DFT results

Calculations on KSrOsTcO6 [F-43m] with r2SCAN yield an energy of formation of -1.94 eV/atom. With G0W0 from r2SCAN, we obtain for Cs2Cd3Nb2S9 [P1] a calculated excess of the least direct gap over the band gap by G0W0, before the exciton of 0.00 eV. Calculations on Na4SiSe4 [I-42m] with r2SCAN yield a shear modulus of 7 GPa and a Young's modulus of 20 GPa. Calculations on RaRu2O6 [Fd-3m] with r2SCAN yield a net moment of 0.00 μB/atom. With r2SCAN+D4, we obtain for calomel (HgCl) a calculated band gap of 2.81 eV. As measured, it has a band gap of 3.5 eV. Calculations on HgF2 [Pnma] with HSE06 yield a calculated band gap of 2.71 eV. Calculations on KHgAs [P63/mmc] with r2SCAN with spin-orbit coupling yield a band gap by r2SCAN with spin-orbit coupling of 0.05 eV. Calculations on GeAs4Te7 [P-3m1] with vdW-DF-cx yield a volume of 27.0 Å³/atom. Calculations on TbCuAs2 [P4/nmm] with r2SCAN yield a density of 8.26 g/cm³, an energy above competing phases of -37 meV/atom and a states at Fermi level of 0.19 per eV per atom. With r2SCAN, we obtain for Rb2CrHfO4 [P2/m] a volume of 15.6 Å³/atom. With PBE, we obtain for LiMn2F6 [P4_2/mnm] a density of 3.57 g/cm³, an energy above competing phases of -4 meV/atom, a cohesive energy of 4.35 eV/atom and a states at Fermi level of 0.22 per eV per atom. With PBEsol, we obtain for ThIn [Cmcm] a volume of 27.4 Å³/atom. As measured, ThIn (Pbcm) has a volume of 29.22 Å³/atom (diffraction). Calculations on CuCr2O4 [I4_1md] with r2SCAN yield an energy of formation of -1.95 eV/atom. In the lab, CuCr2O4 (tetragonal, I41/amd) shows a formation enthalpy of -1293.3 kJ/mol, or -1.9149 eV/atom (298 K). With PBE, we obtain for Ca3BiCl3 [Pm-3m] a net moment of 0.00 μB/atom. Calculations on HfFe2Be [I4/mmm] with r2SCAN yield an energy of formation of 0.18 eV/atom. With rev-vdW-DF2, we obtain for GaTeCl7 [P3] a volume of 32.8 Å³/atom. Calculations on Fe2Ga2GeN5 [C2] with r2SCAN yield a net moment of 0.00 μB/atom. Calculations on Co3TaMo4N8 [P6_3/mmc] with r2SCAN yield a density of 9.09 g/cm³ and a cohesive energy of 5.68 eV/atom. Calculations on HgBrCl [Pnma] with r2SCAN+rVV10 yield a volume of 28.6 Å³/atom. With PBE, we obtain for GdNi [Cmcm] a largest atomic moment of 6.98 μB, a magnetisation of 0.00 T, a size of the spin polarisation at Fermi level of 0.0 % and a lead of parallel spins over the best other order of -4 meV per magnetic atom. Experiment gives it a saturation moment per atom of 3.7 μB (bulk magnetization). With HSE06, we obtain for RaBa2Po3O9 [P-3m1] a calculated band gap of 0.00 eV. With r2SCAN, we obtain for infinite-layer CaFeO2 [P4/mmm] a largest atomic moment of 3.26 μB, a magnetisation of 0.00 T and a lead of parallel spins over the best other order of -84 meV per magnetic atom. Calculations on ZrSeS2 [P2_1/m] with DD-r2SCANH with spin-orbit coupling yield an excess of the least direct gap over the band gap by DD-r2SCANH of 0.06 eV. With r2SCAN+rVV10, we obtain for PdSe2 [P2/m] (no spin) a volume of 23.6 Å³/atom. In experiments on PdSe2 (Pbca), the volume is 21.20 Å³/atom (diffraction). With HSE06, we obtain for Ra2BiTaO6 [Fm-3m] a calculated least direct gap of 3.77 eV, a density of 9.59 g/cm³ and an energy above competing phases of 7 meV/atom. Calculations on Cu2Sb [Fm-3m] with r2SCAN+rVV10 yield a volume of 17.9 Å³/atom. In the lab, Cu2Sb (P4/nmm) shows a volume of 16.28 Å³/atom (diffraction). With r2SCAN, we obtain for Mn3CrSe4 [Pmn2_1] a density of 4.45 g/cm³, an energy above competing phases of 104 meV/atom and a cohesive energy of 3.70 eV/atom. Calculations on Lu2Ag2CdS5 [C2/m] with HSE06 yield a calculated least direct gap of 2.93 eV. Calculations on Cs2LiTlCl6 [Fm-3m] with HSE06 yield a calculated band gap of 2.88 eV. With HSE06, we obtain for Ba2ZnWO6 [P6_3mc] a calculated least direct gap of 4.74 eV. With PBE, we obtain for Ta5GaB2 [I4/mcm] a net moment of 0.00 μB/atom. Calculations on Tm(OH)2Cl [P21/m] with optB86b-vdW (remark: 4f moments left out) yield a net moment of 0.00 μB/atom.